Calculated properties

Calculations on BiHg3I3 (bismuth mercury iodide) (R3m, rhombohedral) with r2SCAN+rVV10 yield an atomic volume of 38.6 Å^3/atom.
Calculations on Bi2MoO6 (Fmm2) with DFT (r2SCAN) yield an atomic volume of 14.1 Å^3/atom. Experimentally, Bi2MoO6 (Pca21) has a volume of 13.64 Å³/atom (diffraction).
With DFT (PBEsol), we obtain for LiGaS2 (lithium gallium sulfide) (I-42d, tetragonal) an atomic volume of 19.7 Å^3/atom. Measurements on LiGaS2 (Pna21) find a volume of 20.01 Å³/atom (diffraction).
With DFT (r2SCAN), we obtain for Cs2RbAg3Sb2 (R-3m) an atomic volume of 37.0 Å^3/atom.